Simulation summary

Sn_Nb in ferroelectric NbLiO3 (space group R3c, rhombohedral) (1 in 8) was studied in GGA-PBE, where its computed widest band gap in the vicinity of the Fermi level equals 3.379 eV and its computed highest occupied to lowest unoccupied eigenvalue gap equals 0.000 eV. When undoped NbLiO3 (R3c) is measured, the band gap is 4.09 eV (UV absorption edge).

Within r²SCAN, Pb substituting for Ga in Ga3ScAl2N6 (space group P31m) (16.7% Pb) is found to have a computed widest band gap in the vicinity of the Fermi level of 1.022 eV and a computed highest occupied to lowest unoccupied eigenvalue gap of 0.000 eV.